| Crystal | Symmetry | System | Method | Remark | Result | measured |
|---|---|---|---|---|---|---|
| SbGaN2 | R3m, #160 | - | DFT-PBE | - | volume per atom 17.1 Å3/atom | - |
| PbSi2C3 | P3m1, #156 | - | DFT-PBE | - | volume per atom 13.1 Å3/atom | - |
| zincblende ZnS | - | (001) biaxial strain, ε = +1% | DFT-PBEsol | - | static relative permittivity 9.1 | unstrained ZnS (cubic, F-43m): static permittivity 8 (298 K) |
| lanthanum aluminum oxide LaAlO3 | Imma, #74 | - | SCAN | doubtful: it includes the strain energy of another functional's geometry | relative total energy (R-3c phase taken as zero) -0.03 meV/atom | - |
| alpha-LiFeO2-type LiInO2 | - | - | DFT-PBEsol | - | min. optical phonon freq. at Γ (imag. as negative) 125.8 cm-1; average high-frequency dielectric constant 4.411; long-wavelength index of refraction (isotropic average) 2.100; signed birefringence (n_ε − n_ω) -0.011 | - |
| ordered GeS1.5Se0.5 | P3m1, #156 | - | B3LYP | doubtful: the run may have ended in a false, metastable or unconverged electronic or spin state | calculated band gap 0.00 eV | - |
| Li2H2PCl | Pm | - | PET-OMat-S (machine-learned potential) | - | volume per atom 14.8 Å3/atom | - |
| Cr-Fe-Co-Ni compound CrFeCoNi | Pmm2, #25 | - | DFT-PBEsol | - | mass density 8.912 g/cc; average nearest-neighbour interatomic distance 2.411 Å; unit cell dimension a 2.445 Å; b lattice parameter 3.510 Å; cell parameter along the c axis 4.894 Å; mean distance between the chromium site and the 12 closest atoms 2.456 Å | CrFeCoNi (fcc, Fm-3m): density 8.229 g/cm³ (polycrystal) |
| cobalt zirconium silicide Co2ZrSi2 | I4/mmm, #139 | (110) biaxial strain, ε = -1% | DFT-PBE | - | density of states within about 0.2 eV of the Fermi energy 0.530 states/eV per atom; elastic strain energy 3.494 meV/atom; average in-plane stress (tensile positive) -4.138 GPa | - |
| ordered Mg0.5Zn0.5Se0.25Te0.75 | Pm, #6 | (001) biaxial strain, ε = +3% | B3LYP | - | calculated E_g^dir 1.911 eV | - |
| lead hafnium oxide PbHfO3 | P4mm, #99 | at the lattice parameters of PbTiO3 | DFT (LDA) | - | calculated band gap 2.17 eV | unstrained PbHfO3 (perovskite, Pbam): band gap 3.4 eV (optical measurement) |
| B1 CsBr | - | - | PBE0@PBE | - | calculated E_g^dir 6.337 eV | CsBr (Pm-3m): band gap 7.3 eV |
| lithium tungsten oxide Li2W3O9 | P-3m1, #164 | - | PET-OMAD-S (machine-learned potential) | - | volume per atom 12.2 Å3/atom | - |
| TaZr2SnSe3S5 | P3m1 | - | DFT (r2SCAN) | - | density of states within about 0.4 eV of the Fermi energy 0.371 states/eV per atom | - |
| ordered W0.75Mo0.25Se2 | P-6m2, #187 | - | PBE+D3(BJ) | - | hole effective mass (harmonic mean over directions) 0.872 mₑ | - |
| Cu-Zr compound CuZr | Cm, #8 | (010) biaxial strain, ε = -1.5% | DFT-PBEsol | - | calculated band gap 0.00 eV | - |